compound & symmetry & system & functional & remark & result & observed \\
\hline
PdAu$_3$ intermetallic & P$\bar{6}$m2, No. 187 & - & LDA & - & Θ$_D$ (elastic) 191.7 K & - \\
TaNbV$_2$O$_{10}$ (tantalum niobium vanadium oxide) & Pm, No. 6 & - & r2SCAN & - & average volume per atom 12.4 Å^3/atom & - \\
K$_2$ReI$_6$ (potassium rhenium iodide) & Fm$\bar{3}$m, No. 225 & - & PET-OMat-S (machine-learned potential) & not the ground state & average volume per atom 42.4 Å^3/atom & K2ReI6 (Pc): volume = 38.75 Å³/atom (295 K, diffraction) \\
PbGeSSe & Pm, No. 6 & -2.4% biaxial strain parallel to (001) & rev-vdW-DF2 & - & maximum first-shell bond length around selenium 3.292 Å; strain component in the direction normal to (001) 1.128 % & - \\
Sn2Pb2Se3Te & P4/mmm & - & LDA & - & E$_{form}$ -0.38 eV atom⁻¹ & - \\
NbWS3Se & C2/m & -1.5% biaxial strain in the (100) plane & GFN1-xTB (tight binding) & doubtful: the cells may differ in a second way, such as a distortion that only some of them made, so their differences needn't come from the stated change & near-Fermi-level density of states (DOS, window half-width ≈ 0.4 eV) 0.533 states/eV per atom; strain-induced change in total energy 3.222 meV atom⁻¹ & - \\
In$_2$GaAlS$_6$ (indium gallium aluminum sulfide) & P$\bar{6}$m2, No. 187 & - & SevenNet-0+D3(BJ) (machine-learned potential) & - & bulk elastic modulus 77 GPa & - \\
NaInO$_2$ (sodium indium oxide) & R$\bar{3}$m, No. 166 & - & GW (G0W0@PBE) & - & calculated band gap 3.25 eV & band gap = 3.85 eV (powder, diffuse reflectance) \\
2H-WSe$_2$ & - & - & PBE+D3(BJ) & - & total (electronic + ionic) dielectric constant 13.3 & static permittivity = 16 (in the basal plane) \\
Hf$_2$Ta$_3$C$_5$ (hafnium tantalum carbide) & R$\bar{3}$m, No. 166 & -2% biaxial strain parallel to (0001) & r2SCAN & - & near-Fermi-level density of states (DOS, window half-width ≈ 0.2 eV) 0.242 states/eV per atom & - \\
CdMnS$_2$ (cadmium manganese sulfide) & Cm, No. 8 & - & PET-OMat-S (machine-learned potential) & - & modulus of rigidity (Hill average) 15.59 GPa; Young's modulus (Voigt–Reuss–Hill average) 42.79 GPa & - \\
Cu$_2$GaAlO$_4$ (copper gallium aluminum oxide) & P$\bar{3}$m1, No. 164 & -3% biaxial strain parallel to (0001) & HSE06 & - & calculated smallest direct gap 3.817 eV & - \\
Cu2CoSe3 & P-6m2 & - & HSE06 & - & calculated band gap 0.00 eV & - \\
CoAgCu$_3$ intermetallic & Imm2, No. 44 & [010] axis strained uniaxially by -1% & PBE & - & maximum first-shell bond length around silver 2.752 Å; strain averaged over the two transverse directions 0.463 % & - \\
MoWNi intermetallic & P3m1, No. 156 & - & LDA & - & near-Fermi-level density of states (DOS, window half-width ≈ 0.2 eV) 1.060 states/eV per atom; Fermi velocity averaged over the Fermi surface 3.497 10⁵ m/s & - \\
CsKCl2 & Cmcm & - & PBEsol & - & mass density 2.913 g/cm3; average nearest-neighbour interatomic distance 3.117 Å; a-axis length 4.290 Å; b lattice parameter 21.49 Å; unit-cell edge length c 6.008 Å; K-site bond length averaged over the 5 nearest neighbours 3.023 Å & - \\